| Compound | Symmetry | Case | observed | Method | Result |
|---|---|---|---|---|---|
| LiFeNbO4 | Imma | AFM stacking of FM (110) layers | - | DFT-PBE | density 4.502 g/cm³; average distance from each atom to its closest neighbor 2.024 Å |
| GaAlSb2 | F-43m | - | - | DFT-PBEsol | density 4.878 g/cm³; average distance from each atom to its closest neighbor 2.655 Å; a-axis length 12.28 Å |
| LaTaO4 | P2/c | - | - | DFT-r2SCAN | density 7.691 g/cm³; average distance from each atom to its closest neighbor 2.007 Å; a-axis length 5.321 Å; lattice parameter b 5.718 Å; c lattice constant 5.485 Å; conventional unit cell angle β 96.63 ° |
| InY2AlN4 | P3m1 | ordered P3m1 structure with 20% unlike-atom pairs | - | DFT-PBEsol | density 5.080 g/cm³; average distance from each atom to its closest neighbor 2.089 Å; a-axis length 3.557 Å; c lattice constant 22.41 Å |
| LiMg6FeO8 | P4/mmm | - | - | DFT-PBE | density 3.697 g/cm³; average distance from each atom to its closest neighbor 2.037 Å; a-axis length 4.237 Å; c lattice constant 8.424 Å; average distance from the Fe site to its 6 nearest neighbors 2.048 Å |
| TaAl3 | I4/mmm | - | a = 5.433, c = 8.553 Å (TiAl3 type (D0_22), face-centred tetragonal cell); TaAl3 (tetragonal, I4/mmm): density 6.74 g/cm³ (theoretical density) | DFT-PBEsol | density 6.976 g/cm³; average distance from each atom to its closest neighbor 2.734 Å; a-axis length 3.867 Å; c lattice constant 16.68 Å; average distance from the Ta site to its 12 nearest neighbors 2.807 Å |
| TaNb2C3 | P2/m | - | - | DFT-r2SCAN | density 9.949 g/cm³; average distance from each atom to its closest neighbor 2.230 Å; a-axis length 5.487 Å; lattice parameter b 3.162 Å; c lattice constant 7.749 Å; conventional unit cell angle β 90.00 ° |
| TaAs | I4_1md | - | a = 3.437, c = 11.656 Å (body-centred tetragonal, earlier structural studies) | DFT-PBEsol | density 12.44 g/cm³; average distance from each atom to its closest neighbor 2.597 Å; a-axis length 3.433 Å; c lattice constant 11.59 Å; average distance from the Ta site to its 6 nearest neighbors 2.603 Å |
| ScNbP2Cl2 | Pm | - | - | PBE+D3(BJ) | density 4.143 g/cm³; average distance from each atom to its closest neighbor 2.481 Å; a-axis length 4.620 Å; lattice parameter b 3.642 Å; c lattice constant 6.588 Å; conventional unit cell angle β 101.8 ° |
| LiAlPb2O6 | Pmm2 | - | - | DFT-PBE | density 6.435 g/cm³; average distance from each atom to its closest neighbor 2.035 Å; a-axis length 3.368 Å; lattice parameter b 10.13 Å; c lattice constant 4.117 Å; average distance from the Pb site to its 5 nearest neighbors 2.172 Å |
| V3Mo2N5 | R-3m | - | - | DFT-PBEsol | density 7.620 g/cm³; average distance from each atom to its closest neighbor 2.057 Å; a-axis length 2.889 Å; c lattice constant 37.52 Å; average distance from the V site to its 6 nearest neighbors 2.039 Å |
| RhSn | P63/mmc | - | - | DFT-PBE | density 9.409 g/cm³; average distance from each atom to its closest neighbor 2.701 Å; a-axis length 3.954 Å; c lattice constant 5.776 Å; average distance from the Rh site to its 8 nearest neighbors 2.748 Å |